Compound  Symmetry  Case  Theory  Volume [Å³ per atom]  observed
NiAl2  No. 225  -  SOGGA  14.8  -
rock salt lead(II) selenide  -  +1% biaxial strain in the (110) plane  rVV10  30.8  unstrained PbSe (Fm-3m): volume = 28.45 Å³/atom (120 K, diffraction)
BaCdSe2O6  R-3  -  r²SCAN+D3(BJ)  16.1  BaCdSe2O6 (Pnma): volume = 16.10 Å³/atom (273 K, diffraction)
RbSnInBr6  P312  -  WC  39.2  -